DFT results

1. SnO (Cmce): HSE06 calculated band gap 2.1 eV; vs lab value: SnO (P4/nmm): band gap 0.7 eV (indirect, optical absorption)
2. TaHS2 (P63/mmc), temperature: 300, bands: hse06, carriers: holes, doping: 19: strained cells' levels (r2SCAN, without spin-orbit coupling) holes' deformation potential 1.3 eV
3. cubic GeTe (Fm-3m): r2SCAN+D4 density 6.37 g/cm³, energy above competing phases 52 meV/atom; vs lab value: density 6.14 g/cm³ (halite)
4. AgCd2AlSe4 (I-42m): r2SCAN+rVV10 calculated Kane energy of the transition across the least direct gap 2.66 eV
5. Sr4SnO6 (R-3c): r²SCAN density 5.51 g/cm³, energy above competing phases 25 meV/atom, cohesive energy 5.24 eV/atom
6. Ti3NbAu2C2 (P3m1): PBEsol coherence length without defects 99 nm, product of λ and the phonons' mean square energy 640 meV², spread of the superconducting gap over the Fermi surface 46 %, London penetration depth without defects 83 nm, logarithmic mean energy of the phonons that couple 18.6 meV
7. MoReTe2 (Pm): r2SCAN+rVV10, from the Fermi surface mean plasma frequency 1.92 eV
8. stishovite (SiO2) (P42/mnm): HSE06 calculated band gap 7.7 eV; vs lab value: optical gap 8.75 eV (single crystal, 290 K, optical absorption threshold)
9. LuHCl (R-3m): r2SCAN+rVV10 volume 17 Å³/atom
10. B2 FeCo (Pm-3m): PBEsol phonon-limited resistivity at 300 K along the best direction 2.44 μΩ cm, mean spin polarisation of a current that phonons alone scatter 94 %, size of the mean spin polarisation of a current that phonons alone scatter 94 %, largest spin polarisation along any direction of a current that phonons alone scatter 94 %
11. YbBeSi (P63/mmc): r²SCAN volume 18 Å³/atom
12. NeAs2 (P63/mmc): r2SCAN+D4 net moment 0.0 μB/atom
13. SrGaGeH (P3m1): r2SCAN+rVV10 net moment 0.0 μB/atom
14. CsIF2 (C2/m): r2SCAN+rVV10 field gradient Vzz at I 201.99 10²¹ V/m², asymmetry η of the gradient at I 0.00, frequency of ¹²⁷I's highest NQR line 1008.1 MHz
15. LiFe3NiP12 (R-3): r2SCAN, from the elastic constants longitudinal sound speed of a polycrystal 8.34 km/s, shear sound speed of a polycrystal 5.08 km/s, Debye temperature from the elastic constants 698 K
16. Na5LuW4O16 (C2/m): LDA density 5.96 g/cm³